{"formula": "Ni2HfGe2", "sg": "I4/mmm", "xc": "SOGGA", "N(E) within ~0.2 eV of E_F [states/eV per atom]": 0.571, "ħω_p (directional average) [eV]": 5.074, "ab-plane unscreened plasma frequency [eV]": 4.402, "Drude plasma energy ħω_p along the c axis [eV]": 6.202, "orientationally averaged ρλ figure of merit [10⁻¹⁶ Ω m²]": 10.50, "in-plane ρλ product [10⁻¹⁶ Ω m²]": 12.81}
{"formula": "CeSnO4", "sg": "P4/mmm", "case": "(1,1) superlattice", "xc": "SevenNet-0 (machine-learned potential)", "mean atomic volume [Å^3/atom]": 12.7}
{"formula": "BeCdZn2O4", "sg": "R3m", "xc": "SevenNet-0 (machine-learned potential)", "E_form [eV/atom]": -1.51}
{"formula": "ordered Ge0.125Si0.875", "sg": "Cm", "xc": "HSE06", "computed minimum vertical band gap [eV]": 1.473}
{"formula": "CoV", "sg": "Pm-3m", "xc": "r2SCAN", "remark": "without LO-TO splitting", "highest-frequency Γ mode without LO–TO splitting [1/cm]": 236}
{"formula": "Zn2Ge2P3Sb", "sg": "C2", "case": "on the lattice of Zn2Ge2P3As", "xc": "PBEsol", "remark": "doubtful", "static relative permittivity": 15.6}
{"formula": "Ga3AlInBi3Sb2", "sg": "P1", "xc": "r2SCAN", "E_form [eV/atom]": -0.10}
{"formula": "CsAlH2", "sg": "Cmcm", "xc": "WC", "computed minimum vertical band gap [eV]": 0.918}
{"formula": "AuLaO2", "sg": "P21/m", "xc": "PBEsol", "crystal density [g cm⁻³]": 8.072, "mean nearest-neighbor separation [Å]": 2.096, "cell length a [Å]": 6.295, "lattice parameter b [Å]": 3.852, "c [Å]": 6.672, "conventional unit cell angle β [degrees]": 110.7}
{"formula": "LaCd2SnGe", "sg": "I4mm", "xc": "r2SCAN", "e-ph resistivity at 300 K (I ∥ ab) [μΩ-cm]": 48.91, "phonon-limited resistivity along the c axis at 300 K [μΩ-cm]": 25.65, "electron-phonon mass enhancement parameter λ": 0.662, "electronic mean free path ℓ at 300 K [nm]": 5.655}
{"formula": "InGaS2Se", "sg": "Cm", "xc": "PBEsol", "computed band gap [eV]": 0.27}
{"formula": "BaS3", "sg": "Aea2", "xc": "r2SCAN", "mean atomic volume [Å^3/atom]": 28.6, "experiment": "BaS3 (P21212): volume 24.16 Å³/atom (diffraction)"}